Computed values

LDA gives wolframite-type MgMoO4 (P2/c) a volume of 10.5 Å^3/atom. Measurements on MgMoO4 (C2/m) find a volume of 13.23 Å³/atom (293 K, diffraction).
vdW-DF3-opt2 predicts that skutterudite iridium triantimonide has a volume of 25.6 Å^3/atom. Measurements on it find a volume of 24.76 Å³/atom (diffraction).
PET-MAD (a learned potential that was trained on r²SCAN), at its own relaxed structure and not DFT's predicts that monoclinic KB₃O₅ (potassium triborate) (P2₁/c, no. 14) has a volume of 12.0 Å^3/atom.
PBE+D3 gives cubic HfMo₂ (Fd3̄m, no. 227) a volume of 17.6 Å^3/atom. In the lab, it shows a volume of 17.93 Å³/atom (diffraction).
BLYP predicts that cuprostibite (dicopper antimonide) has a volume of 18.0 Å^3/atom. When it is measured, the volume is 16.28 Å³/atom (diffraction).
vdW-DF2 gives perovskite BaZrS3 (Pnma) a volume of 26.7 Å^3/atom.
GGA-PBE predicts that β-germanium nitride has a volume of 12.7 Å^3/atom.
RPBE predicts that schreibersite (triiron phosphide) has a volume of 11.5 Å^3/atom.
r²SCAN0 gives pyrite iron disulfide a volume of 13.6 Å^3/atom. In experiments on FeS2 (Pa-3), the volume is 13.24 Å³/atom (diffraction).
vdW-DF-cx gives orthorhombic Bi₂ZnB₂O₇ (bismuth zinc oxyborate) (Pba2, no. 32) a volume of 12.1 Å^3/atom. Experiment gives it a volume of 12.13 Å³/atom (293 K, diffraction).
r²SCAN+D3 predicts that chalcopyrite magnesium silicon phosphide has a volume of 20.6 Å^3/atom. When it is measured, the volume is 20.65 Å³/atom (diffraction).
vdW-DF2 predicts that NaCl-type ytterbium phosphide has a volume of 24.1 Å^3/atom. Measurements on it find a volume of 21.39 Å³/atom (diffraction).
SCAN predicts that zincblende magnesium sulfide has a volume of 22.5 Å^3/atom. Experimentally, MgS (Fm-3m) has a volume of 17.61 Å³/atom (diffraction).
revPBE+D3 predicts that tetragonal La₅Si₃ (I4/mcm, no. 140) has a volume of 26.2 Å^3/atom. Experiment gives it a volume of 28.05 Å³/atom (diffraction).
revTPSS predicts that cubic MnGa₄ (Im3̄m, no. 229) has a volume of 16.9 Å^3/atom.
PET-OMATPES (a learned potential that was trained on r²SCAN), at its own relaxed structure and not DFT's predicts that AlB2-type MgB2 (P6/mmm) has a volume of 9.5 Å^3/atom. When MgB2 (P6/mmm) is measured, the volume is 9.68 Å³/atom (diffraction).